r2SCAN run on orthorhombic MnGeO₄ in Pnc2 finished: enthalpy of formation = -1.88 eV/atom
r2SCAN run on trigonal RbAg₂FeV₂O₈ in P3̄ finished: maximum atomic magnetic moment μ_max = 3.92 μ_B, μ_0M_s = 0.00 T, energy by which FM order is favored over the best competing order = -5 meV per magnetic atom; vs observed: ordered moment = 3.3 μB (for Fe, 1.5 K, neutron powder diffraction)
r2SCAN run on orthorhombic ZrBeSi (zirconium beryllium silicide) in Pnma finished: density = 4.96 g/cm3, E_coh = 5.40 eV/atom, total DOS at the Fermi energy = 0.205 per eV per atom; vs observed: ZrBeSi (filled NiAs type, P63/mmc): density = 4.95 g/cm³ (X-ray diffraction)
r2SCAN+U run on rhombohedral CaEuNH in R3̄m finished: E(trivalent) − E(divalent) = 0.33 eV per ion, volumetric shrinkage −ΔV/V on valence change from 2+ to 3+ = 6.4 %
HSE06 run on Cs2LiBiF6 in Fm-3m finished: calculated smallest direct gap = 6.87 eV
HSEsol run on hexagonal NaNbS₂ (sodium niobium sulfide) in P6₃/mmc finished: calculated smallest direct gap = 1.92 eV, density = 4.33 g/cm3, ΔE vs. competing phases = -66 meV/atom
constrained RPA (on PBEsol's bands without spin) run on trigonal SrRu₂O₆ (strontium ruthenium oxide) in P3̄1m finished: Hubbard parameter U of the frontier d bands in the constrained random-phase approximation = 2.8 eV, cRPA Hund's coupling J for the frontier d bands = 0.23 eV, frontier d-band interaction-to-bandwidth ratio U/W (cRPA) = 1.24, energy cost of moving an electron between two ions divided by the hopping broadening of its orbitals = 1.48
r2SCAN+rVV10 run on K2AgBi in Cmcm finished: density = 4.72 g/cm3, ΔE vs. competing phases = -21 meV/atom, E_coh = 2.29 eV/atom
r2SCAN+U run on BaV2Cl6 in P-31m finished: volume = 27.4 Å3/atom
r2SCAN run on cubic Fe₆NiGa intermetallic in Fm3̄m finished: maximum atomic magnetic moment μ_max = 2.80 μ_B, μ_0M_s = 2.06 T, magnitude of the spin polarization at the Fermi level = 69 %, energy by which FM order is favored over the best competing order = 143 meV per magnetic atom
r2SCAN+rVV10 run on orthorhombic strontium iodide in Pca2₁ finished: calculated smallest direct gap = 4.46 eV
r2SCAN run on hexagonal NaSnN (sodium tin nitride) in P6₃mc finished: enthalpy of formation = -0.16 eV/atom
PBE run on trigonal Zr₃Co₅Al₃ intermetallic in P3m1 finished: ΔE vs. competing phases = 21 meV/atom
r2SCAN+rVV10 run on orthorhombic Tl₂Zn₃Se₄ (thallium zinc selenide) in Ibam finished: enthalpy of formation = -0.65 eV/atom
PBE run on Ba4Fe3GeO12 in Im-3 finished: volume = 12.7 Å3/atom
PBE run on half-Heusler YNiBi in F4̄3m finished: density = 8.65 g/cm3, E_coh = 4.52 eV/atom
r2SCANh run on CuPS3 in C2221 finished: enthalpy of formation = -0.33 eV/atom
r2SCAN+rVV10 run on orthorhombic RbGd₂CuSe₄ (rubidium gadolinium copper selenide) in Cmcm finished: volume = 26.4 Å3/atom; vs observed: volume = 26.63 Å³/atom (diffraction)
PBE run on VFe3 in Fm-3m finished: volume = 11.7 Å3/atom
r2SCAN run on hexagonal Ta₃Os₃Be₂Si (tantalum osmium beryllium silicide) in P6̄2m finished: density = 15.51 g/cm3, ΔE vs. competing phases = 122 meV/atom, E_coh = 7.18 eV/atom, total DOS at the Fermi energy = 0.45 per eV per atom
PBE run on orthorhombic Zr₂Al intermetallic in Fddd finished: calculated E_gap = 0.00 eV; vs observed: Zr2Al (phase not stated): band gap = 0 eV (metallic, no gap)
r2SCAN run on PdSn2 in Fm-3m finished: shear modulus = 23 GPa, Young's modulus of elasticity = 64 GPa
r2SCAN run on tetragonal BaPdPtSb₂ (barium palladium platinum antimonide) in I4/mmm finished: shear modulus = 34 GPa, Young's modulus of elasticity = 91 GPa
r2SCAN run on CsSrLaWO6 in F-43m finished: volume = 16.1 Å3/atom
r2SCAN+U, with faces that PET-OMat relaxed and DFT didn't run on tetragonal LaFeO₄ (lanthanum iron oxide) in I4₁/amd finished: nanoparticle formation energy at a size of 5 nm, from slabs relaxed only with a machine-learned interatomic potential = -2.133 eV/atom
HSE06 run on monoclinic ZnGaSbTe in Cm finished: calculated smallest direct gap = 1.38 eV
PBE run on MnP-type nickel germanide finished: enthalpy of formation = -0.30 eV/atom
PBE run on orthorhombic Ba₅PtTlGe (barium platinum thallium germanide) in Fmmm finished: volume = 39.8 Å3/atom
PBE run on trigonal SrAlGeH in P3m1 finished: volume = 19.6 Å3/atom
r2SCAN+rVV10 run on hexagonal LuAcCl₆ (lutetium actinium chloride) in P6̄ finished: density = 5.00 g/cm3, ΔE vs. competing phases = 70 meV/atom, E_coh = 4.76 eV/atom
r2SCAN+rVV10 run on Cs2Se in Fm-3m finished: volume = 48.5 Å3/atom
PBE run on orthorhombic Ta₂Os₅SiB in Pmc2₁ finished: enthalpy of formation = -0.31 eV/atom